DFT results

At the DFT-PBEsol level, MoFeNi2P2 (Amm2) ((001)-plane biaxial strain: +2%, cell clamped out of plane) shows a density of states within about 0.4 eV of the Fermi level of 0.676 states/eV per atom, a spin polarisation near the Fermi level of -31.71 %, a largest spin moment on one atom of 2.002 μB, an energy relative to the unstrained cell of 13.01 meV/atom and a mean in-plane stress, positive in tension of 8.957 GPa.
According to GW (G0W0@PBE), Ga3AlAs4 (P3m1) (+1.5% uniaxial strain along [0001]) has a calculated smallest direct gap of 1.263 eV. When Ga0.75Al0.25As (alloy, F-43m) is measured, the band gap is 1.81 eV (film, 300 K, direct, reflectivity).
According to DFT-PBE, Bi2FeAlO6 (C2/m) has a density of states within about 0.2 eV of the Fermi level of 0.286 states/eV per atom and a spin polarisation near the Fermi level of -59.83 %.
According to DFT-PBE, AgAlTe2 (P-3m1) (-1.5% equibiaxial strain in (0001)) has a volume of 25 Å³ per atom. In experiments on unstrained AgAlTe2 (I-42d), the volume is 29.31 Å³/atom (diffraction).
According to DFT-PBE, CaTmCo7 (R-3m) has a volume of 14 Å³ per atom.
At the rSCAN level, PbSnSb2 (P-6m2) shows a density of states within about 0.2 eV of the Fermi level of 0.203 states/eV per atom and a mean Fermi velocity of 7.245 10⁵ m/s.
At the rVV10 level, Sn4C9Si3 (P3m1) (P = 2 GPa) shows a change in volume of -2.637 %.
At the HSE06@PBE level, SrAl2HfO6 (R32) (P = 16 GPa) shows a calculated band gap of 5.9 eV.
At the DFT-PBEsol level, Li4MoCrO8 (Amm2) shows a longest distance from O to its first shell of neighbours of 2.016 Å.
According to RPBE, TiIrO4 (Cmmm) (remark: doubtful: it includes the strain energy of another functional's geometry) has a formation energy of -1.7 eV per atom.
According to PET-OMat-S (machine-learned potential), HfSi5N8 (I-4) has a lowest optical phonon at the zone centre (negative if imaginary) of 87.49 cm⁻¹.
According to DFT-r2SCAN, Si2CGe (P-4m2) (under uniaxial strain of +1% in the [110] direction) has a mean transverse strain of -0.245 %.
According to DFT-PBEsol, MgCrO2 (P4/mmm) (remark: not the ground state) has a density of states within about 0.2 eV of the Fermi level of 0.565 states/eV per atom, a mean Fermi velocity of 2.772 10⁵ m/s, a spin polarisation near the Fermi level of 55.22 % and a largest spin moment on one atom of 1.914 μB.
At the GLLB-SC level, WMoTeSe3 (P1) (under uniaxial strain of -1% in the [001] direction) shows a hole mass (harmonic mean over directions) of 1.153 m_e.
At the DFT-r2SCAN level, demicheleite-(Cl) (BiSCl) (Pnma) ((001)-plane biaxial strain: +1%, cell clamped out of plane) shows an electron effective mass of 0.68 electron masses.
At the DFT-r2SCAN level, La4Y2O9 (R3) (remark: without LO-TO splitting) shows a highest zone-center phonon of 547 cm⁻¹.
At the DFT (LDA) level, MoTaS4 (P-6m2) (remark: doubtful: it includes the strain energy of another functional's geometry) shows a formation energy of -1.1 eV per atom.
According to DFT-r2SCAN, rock-salt ScN (Fm-3m) has a calculated smallest direct gap of 1.292 eV. Experimentally, it has a smallest direct gap of 2.1 eV (rock-salt).
According to DFT (LDA), a 2D sheet of SnS (ε_xx = +3.2%, other strain components zero, x ∥ shortest lattice vector) has a lowest optical phonon at the zone centre (negative if imaginary) of 47.21 cm⁻¹.
According to DFT-PBE, GaAlSb2 (Cm) has a calculated band gap of 0.4 eV.
At the PET-OMat-S (machine-learned potential) level, K3ClBr2 (P-6m2) (in the unit cell of Tl3ClBr2) shows a lowest optical phonon at the zone centre (negative if imaginary) of 36.96 cm⁻¹.
According to MACE-MPA-0 (machine-learned potential), SrCaCo2O5 (Pmmm) (remark: without LO-TO splitting) has a highest zone-center phonon of 549 cm⁻¹.
According to PBE+D3(BJ), 3R-NbSe2 (R3m) (-1.5% biaxial strain in the (0001) plane) has a volume of 20 Å³ per atom. In experiments on unstrained NbSe2 (R3m), the volume is 21.62 Å³/atom (diffraction).
At the DFT (LDA) level, CuCoNi2 (P-6m2) shows a magnetic moment of 0.7 μB per atom.